Computed values

According to PET-OMAD-S+D3(BJ) (machine-learned potential), cubic xenon (Xe) in Im-3m (at p = 3 GPa) has a cell volume per atom of 40.5 Å³/atom.
According to SCAN+rVV10, tetragonal Al4BP5 in I-4m2 has an enthalpy of formation of -0.53 eV per atom.
At the LDA level, Y2O in P-3m1 shows a mean density of states in a window of roughly ±0.2 eV centred on E_F of 1.089 states/eV per atom and a mean Fermi speed of 2.726 10⁵ m/s.
At the MACE-MPA-0 (machine-learned potential) level, rhombohedral NaErTe2 in R-3m shows a lowest optical phonon frequency at Γ (imaginary shown as negative) of 86.55 cm-1.
At the HSE06 level, thoreaulite (Ta2SnO6) (uniaxial [010] strain of +2%, laterally clamped) shows a calculated smallest valence-to-conduction band gap at the same k-point of 3.237 eV, an E_strain of 3.462 meV/atom and a uniaxial tensile stress (negative in compression) of 4.229 GPa.
At the r2SCAN level, orthorhombic calcium tetraborate (CaB4O7) in Cmcm (+2.4% (001) biaxial strain) shows a cell parameter a of 11.30 Å, a unit-cell edge length b of 7.087 Å, a c lattice constant of 5.141 Å, a crystal density of 3.150 g/cc, a mean nearest-neighbour (NN) spacing of 1.524 Å and a shortest center-to-vertex distance in the B coordination polyhedron of 1.403 Å.
At the PET-OMat-S (machine-learned potential) level, tetragonal Ta4AlW5 in P4/mmm shows a modulus of rigidity (Hill average) of 71.10 GPa, a Hill-averaged Young's modulus of 193.2 GPa, a stiffness matrix element C11 of 309.6 GPa, a stiffness matrix element C12 of 181.4 GPa, a stiffness matrix element C13 of 176.7 GPa and a stiffness matrix element C33 of 360.3 GPa.
Experiment gives MnGeO3 (Pbca) a volume of 12.07 Å³/atom (diffraction). According to r2SCAN, clinopyroxene manganese metagermanate (alternating spin-up and spin-down (001) planes) has a cell volume per atom of 11.8 Å³/atom.
According to SG4, rhombohedral RaPtCl6 in R-3m (+1.5% (0001) biaxial strain) has an absorption edge at α = 10 μm⁻¹ of 2.414 eV, a reflectance at 589 nm of 21.07 %, a real part of the complex refractive index at 589 nm of 2.689, a k (589 nm) of 0.129, a real part of the complex refractive index at 193 nm of 1.784 and a k (193 nm) of 0.319.
According to r2SCAN, tetragonal Hf2MnPt9 in P4/mmm (NSP calculation) has a mean density of states in a window of roughly ±0.4 eV centred on E_F of 0.898 states/eV per atom.
According to HSE06, ZnSnP14 in Pnma has a cell volume per atom of 21.3 Å³/atom.
At the r2SCAN level, chalcopyrite zinc silicon arsenide (-2.4% (110) biaxial strain) shows an E_strain of 13.54 meV/atom and a mean in-plane stress (negative in compression) of -4.215 GPa.
When Lu2S3 (R-3c) is measured, the band gap is 3.2 eV. According to HSE06+D3(BJ), Lu2S3 in Pnma has a calculated band gap of 1.46 eV.
As measured, BaSi2 (Pnma) at ambient pressure has a volume of 29.03 Å³/atom (diffraction). According to PET-OMat-S (machine-learned potential), orthorhombic barium disilicide in Pnma (at p = 4 GPa) has a cell volume per atom of 26.5 Å³/atom.
At the vdW-DF2 level, trigonal TaSn3S2Se6 in P3m1 (at p = 1.5 GPa) shows a mean density of states in a window of roughly ±0.4 eV centred on E_F of 0.218 states/eV per atom.
At the DSH+SOC level, Cs2CaZn2S4 in C2/m (-1% uniaxial strain along [010]) shows a calculated band gap of 4.49 eV.
According to GFN1-xTB (tight binding), cubic NbRu7 in Fm-3m (remark: without LO-TO splitting) has a highest Γ-point phonon frequency of 191 cm-1.
At the PET-OMat-S (machine-learned potential) level, orthorhombic Hf2VTiO8 in C222 shows a cell volume per atom of 12.9 Å³/atom.
According to r2SCAN, rhombohedral Rb2MoWCl12 in R-3m (+4.5% (0001) biaxial strain, out-of-plane dimension fixed) has a calculated band gap of 0.00 eV.
At the LDA level, tetragonal NbRhPtPd in P4mm (remark: doubtful: it includes the strain energy of another functional's geometry) shows an enthalpy of formation of -0.33 eV per atom.
According to PET-MAD-S 1.6+D3(BJ) (machine-learned potential), rhombohedral CAl4Cl6O in R3m has a cell volume per atom of 25.7 Å³/atom.
According to HISS, triclinic C10H24Cu2N4O8 in P-1 (at p = 0.5 GPa) (remark: not the ground state; doubtful: the k-points may have missed a band edge, or a crossing of bands) has an electron effective mass of 7.48 m₀.
At the rVV10 level, Ta4ReTe10 in Cm (+1% biaxial strain in the (001) plane) shows a cell volume per atom of 28.0 Å³/atom.
According to PET-MAD-S 1.6 (machine-learned potential), Hf2CSe MAX phase (+1.6% (0001) biaxial strain) has an E_strain of 7.933 meV/atom and a mean in-plane stress (negative in compression) of 4.963 GPa.
According to PBEsol, rhombohedral Mg2LaTaO6 in R-3 (at p = 2.5 GPa) has a cell volume per atom of 12.6 Å³/atom.
According to PBEsol, triclinic Mg4Sn3GeP8 in P1 has a cell volume per atom of 24.1 Å³/atom.
As measured, unstrained LiNbO3 (R3c) has an optical gap of 3.7 eV (single crystal). At the RS-DDH level, ilmenite-type LiNbO3 in R-3 (+0.75% uniaxial strain along [1-100]) shows a calculated band gap of 6.16 eV.
According to vdW-DF, cubic KYHfTiO6 in F-43m has a hole conductivity effective mass (directional harmonic mean) of 1.229 m₀.
At the LDA level, monoclinic MgSbTe2I in C2/m shows a cell volume per atom of 31.0 Å³/atom.
According to PBEsol+SOC, hexagonal MgNi2Te3 in P6_322 (-0.8% (0001) biaxial strain) has a cell volume per atom of 20.0 Å³/atom.
At the HSE06 level, orthorhombic aluminium niobate (AlNbO4) in P2_12_12 (+1% (100) biaxial strain, out-of-plane dimension fixed) shows a calculated smallest valence-to-conduction band gap at the same k-point of 4.103 eV.
At the r2SCAN level, cubic DyHgPb in F-43m shows a mean density of states in a window of roughly ±0.2 eV centred on E_F of 2.841 states/eV per atom, a mean Fermi speed of 1.023 10⁵ m/s, a spin polarisation of the electronic states near the Fermi level of -83.39 % and a maximum site-projected spin moment of 4.444 Bohr magnetons.